Calculated properties

Experiment gives NaBr (Fm-3m) a highest zone-centre phonon of 135 cm⁻¹ (film, far-infrared transmission).
Q: What does PBEsol give for rocksalt NaBr (remark: without LO-TO splitting)?
A: The ω_max(Γ) is 136 1/cm.

Q: What does PBEsol give for SnGe7Si4 (P3m1) (remark: without LO-TO splitting)?
A: The ω_max(Γ) is 384 1/cm.

Task: estimate the HISS result for tetragonal WPtCu (#129) (remark: without LO-TO splitting).
Answer: ω_max(Γ) 238 1/cm

Q: What does PBEsol give for monoclinic IrPdIn (#12) (remark: without LO-TO splitting)?
A: The ω_max(Γ) is 202 1/cm.

Q: What does MACE-MPA-0 (machine-learned potential) give for trigonal Ta₂W₃Mo₄ (#164) (remark: without LO-TO splitting)?
A: The ω_max(Γ) is 242 1/cm.

Q: What does PBEsol give for ZrCu5Sb (P4/mmm) (remark: without LO-TO splitting)?
A: The ω_max(Γ) is 227 1/cm.

Q: What does PBEsol give for TlGaPAs (R3m) (remark: without LO-TO splitting)?
A: The ω_max(Γ) is 342 1/cm.

Task: estimate the PET-OMat-S (machine-learned potential) result for ZnBiAsSe (R3m) (on the lattice of ZnInAsSe) (remark: without LO-TO splitting).
Answer: ω_max(Γ) 246 1/cm

Q: What does r²SCAN give for trigonal CsHgBiF₆ (#149) (remark: without LO-TO splitting)?
A: The ω_max(Γ) is 415 1/cm.

In the lab, SiO2 (rutile (stishovite), P42/mnm) shows a highest zone-centre phonon of 967 cm⁻¹ (Raman scattering).
Q: What does PBEsol give for beta-cristobalite SiO₂ (#122) (remark: without LO-TO splitting)?
A: The ω_max(Γ) is 1110 1/cm.

Task: estimate the PBEsol result for orthorhombic ordered YSc₀.₅In₀.₅N₂ (#65) (remark: without LO-TO splitting).
Answer: ω_max(Γ) 615 1/cm

Q: What does r²SCAN give for monoclinic Li₃TaO₄ (#12) (biaxially strained by +2% in the (001) plane) (remark: without LO-TO splitting)?
A: The ω_max(Γ) is 762 1/cm.

Task: estimate the r²SCAN result for LaRhAs (I41md) (remark: without LO-TO splitting).
Answer: ω_max(Γ) 243 1/cm

Q: What does PBEsol give for Rb2TeO2F4 (I4/m) (-1.6% uniaxial strain along [001]) (remark: without LO-TO splitting)?
A: The ω_max(Γ) is 807 1/cm.

Task: estimate the HSE06 result for L21 MnPd₂In (biaxially strained by +0.75% in the (001) plane) (remark: without LO-TO splitting).
Answer: ω_max(Γ) 183 1/cm

Q: What does PET-MAD-S 1.6+D3(BJ) (machine-learned potential) give for rhombohedral MgI₂ (#166) (remark: without LO-TO splitting)?
A: The ω_max(Γ) is 267 1/cm.

Task: estimate the rev-vdW-DF2 result for tetragonal Ti₂Sn (#139) (+1.2% [001]/[100] shear strain) (remark: without LO-TO splitting).
Answer: ω_max(Γ) 251 1/cm

Task: estimate the PET-MAD-S 1.6 (machine-learned potential) result for cubic Rb₂LiLuF₆ (#225) (remark: without LO-TO splitting).
Answer: ω_max(Γ) 491 1/cm

Q: What does PBEsol give for hexagonal GdCuO₂ (#194) (biaxially strained by -3% in the (0001) plane) (remark: without LO-TO splitting)?
A: The ω_max(Γ) is 725 1/cm.

Task: estimate the HISS result for cubic BaSrMg (#216) (remark: without LO-TO splitting).
Answer: ω_max(Γ) 140 1/cm

Q: What does HSE06 give for trigonal Ni₂Ga₂Sn (#164) (biaxially strained by -3% in the (0001) plane) (remark: without LO-TO splitting)?
A: The ω_max(Γ) is 248 1/cm.

Q: What does SevenNet-l3i5 (machine-learned potential) give for Hg5SSeTe3 (R3m) (-1% uniaxial strain along [0001]) (remark: without LO-TO splitting)?
A: The ω_max(Γ) is 221 1/cm.

Task: estimate the r²SCAN result for cubic Sc₂CdGa (#225) (remark: without LO-TO splitting).
Answer: ω_max(Γ) 216 1/cm

Task: estimate the PBEsol result for rhombohedral Hf₂V₃Cr (#166) (remark: without LO-TO splitting).
Answer: ω_max(Γ) 299 1/cm